PBEsol predicts that Cr-site Mo in scheelite-type strontium chromate (1 of 4 replaced) has a theoretical widest gap in the density of states around EF of 2.512 eV and a theoretical electronic gap between occupied and empty levels of 2.512 eV. As measured, undoped SrCrO4 (monazite-type, P21/c) has a band gap of 2.45 eV (optical absorption).